First-principles data

Calculations on triclinic PdTlH2Cl8 (P-1) with HSE yield a largest unsigned sphere-projected magnetic moment among palladium sites of 0.57 μB and a largest unsigned sphere-projected magnetic moment among chlorine sites of 0.14 μB.
With HSE, we obtain for inverse spinel Co2CuO4 (Imma) a largest unsigned sphere-projected magnetic moment among cobalt sites of 2.55 μB, a largest unsigned sphere-projected magnetic moment among copper sites of 1.08 μB and a largest unsigned sphere-projected magnetic moment among oxygen sites of 0.33 μB.
With HSE, we obtain for cubic USr6O8 (Fm-3m) a largest unsigned sphere-projected magnetic moment among uranium sites of 1.64 μB.
With HSE, we obtain for tetragonal CrCoNiO4 (P4122) a largest unsigned sphere-projected magnetic moment among cobalt sites of 2.88 μB, a largest unsigned sphere-projected magnetic moment among chromium sites of 2.40 μB, a largest unsigned sphere-projected magnetic moment among nickel sites of 1.64 μB and a largest unsigned sphere-projected magnetic moment among oxygen sites of 0.11 μB.
Calculations on cubic PdNi3O (Pm-3m) with HSE yield a largest unsigned sphere-projected magnetic moment among nickel sites of 0.80 μB, a largest unsigned sphere-projected magnetic moment among palladium sites of 0.25 μB and a largest unsigned sphere-projected magnetic moment among oxygen sites of 0.12 μB.
With HSE, we obtain for MnSnVF6 (P-31c) a largest unsigned sphere-projected magnetic moment among manganese sites of 4.28 μB and a largest unsigned sphere-projected magnetic moment among vanadium sites of 2.28 μB.
With HSE, we obtain for Ba4NiTa10O30 (C2) a largest unsigned sphere-projected magnetic moment among nickel sites of 1.72 μB.
With HSE, we obtain for trigonal NbFeBa2O6 (P-3m1) a largest unsigned sphere-projected magnetic moment among iron sites of 4.09 μB and a largest unsigned sphere-projected magnetic moment among oxygen sites of 0.11 μB.
With HSE, we obtain for orthorhombic Mn2Cu2O7 (Fdd2) a largest unsigned sphere-projected magnetic moment among manganese sites of 1.58 μB, a largest unsigned sphere-projected magnetic moment among copper sites of 0.73 μB and a largest unsigned sphere-projected magnetic moment among oxygen sites of 0.12 μB.
Calculations on trigonal RhAgTeO6 (P-31c) with HSE yield a largest unsigned sphere-projected magnetic moment among rhodium sites of 0.59 μB, a largest unsigned sphere-projected magnetic moment among silver sites of 0.51 μB and a largest unsigned sphere-projected magnetic moment among oxygen sites of 0.13 μB.
With HSE, we obtain for trigonal ScMn2Sr3O9 (P-3m1) a largest unsigned sphere-projected magnetic moment among manganese sites of 2.50 μB and a largest unsigned sphere-projected magnetic moment among oxygen sites of 0.22 μB.
Calculations on monoclinic CuCeSrSe4 (P21/m) with HSE yield a largest unsigned sphere-projected magnetic moment among cerium sites of 0.89 μB.
Calculations on tetragonal MoCeLi2O4 (I-4m2) with HSE yield a largest unsigned sphere-projected magnetic moment among molybdenum sites of 1.68 μB and a largest unsigned sphere-projected magnetic moment among cerium sites of 0.91 μB.
Calculations on orthorhombic CrMg3H7 (Cmcm) with HSE yield a largest unsigned sphere-projected magnetic moment among chromium sites of 0.68 μB.
With HSE, we obtain for monoclinic Pb2MnAlO8B2 (P21/c) a largest unsigned sphere-projected magnetic moment among manganese sites of 3.29 μB.
Calculations on cubic TlNa6Cl8 (Fm-3m) with HSE yield a largest unsigned sphere-projected magnetic moment among thallium sites of 0.29 μB.
With HSE, we obtain for triclinic CuK6Si2O8 (P-1) a largest unsigned sphere-projected magnetic moment among copper sites of 0.68 μB.
With HSE, we obtain for monoclinic PuCeK2O4 (P2/m) a largest unsigned sphere-projected magnetic moment among plutonium sites of 4.43 μB and a largest unsigned sphere-projected magnetic moment among cerium sites of 0.94 μB.
Calculations on cubic MnCsF3 with HSE yield a largest unsigned sphere-projected magnetic moment among manganese sites of 4.32 μB. Measurements on it find an ordered moment of 4.77 μB (for Mn, 10 K, neutron powder diffraction).
With HSE, we obtain for CsNaN4 (I41/amd) a largest unsigned sphere-projected magnetic moment among nitrogen sites of 0.12 μB.
Calculations on monoclinic VSbP2O8 (P21/m) with HSE yield a largest unsigned sphere-projected magnetic moment among vanadium sites of 1.55 μB.
With HSE, we obtain for trigonal InNiRbCl6 (P312) a largest unsigned sphere-projected magnetic moment among nickel sites of 1.70 μB.
With HSE, we obtain for monoclinic VAl2Br8 (C2/m) a largest unsigned sphere-projected magnetic moment among vanadium sites of 2.59 μB.
Calculations on corundum-type Nb2Co4O9 with HSE yield a largest unsigned sphere-projected magnetic moment among cobalt sites of 2.61 μB. Measurements on it find an ordered moment of 3 μB (for Co, 4.2 K).